Compound  Symmetry  Method  Cell volume per atom [Å3/atom]  experiment
rhombohedral NaCu3Sb2  R-3m  r2SCAN meta-GGA  20.3  -
rhombohedral LaNi2Si  R-3m  r2SCAN meta-GGA  17.4  volume = 17.63 Å³/atom (293 K, diffraction)
monoclinic Lu2Fe2Ge2C  C2/m  r2SCAN meta-GGA  15.7  -
tetragonal Sr16Rh8Ta7PO48  I4/m  r2SCANh  12.2  -
SrGa3Ge  I4mm  r2SCAN+rVV10  21.2  -
monoclinic CaY2Te4  P2/m  r2SCAN+rVV10  34.2  -
monoclinic Mg16Ga8SbP7N32  Cm  r2SCANh  11.1  -
PbMg15Ta8N24  P1  r2SCANh  13.4  -
hexagonal BaZn(CO3)F2  P6_3/m  HSE06 hybrid DFT  12.8  volume = 12.56 Å³/atom (diffraction)
Zn5Te4S  I-4  r2SCAN+rVV10  26.3  -
monoclinic TlHgSe  C2/m  r2SCAN meta-GGA  30.1  -
tetragonal CoIr8  I4/mmm  r2SCAN meta-GGA  13.9  -
NiSbTe  P213  r2SCAN meta-GGA  21.3  -
TaPtTe5  Cmcm  rev-vdW-DF2  28.1  -
tetragonal LiCo2Ni5  P4/mmm  r2SCAN meta-GGA  10.6  -
monoclinic Lu2WO6  P2/c  r2SCAN+rVV10  11.8  volume = 11.96 Å³/atom (300 K, diffraction)